Computed values

the 2H-GaSb(101̄0) surface (7.6 Å thick layer) was studied in DFT-PBE, where its calculated band gap equals 0.6 eV. Experiment gives GaSb (P63mc) a band gap of 0.84 eV (nanostructure, monochromated valence EELS onset).

the ordered Mg₀.₅Zn₀.₅O(110) surface (space group P4/mmm) (6.4 Å thick layer) was studied in hybrid DFT (HSE06), where its ionization potential equals 5.6 eV.

P substituting for B in LiRhB2 (space group P-6m2) (1 in 12) was studied in DFT-PBEsol (remark: doubtful: the average over energy may be far from the value at the Fermi level itself, and can even change the other way), where its density of states within about 0.4 eV of the Fermi level equals 0.367 states/eV per atom.

Within DFT-PBE, AuGaSTe (space group R3m) is found to have a calculated band gap of 0.0 eV.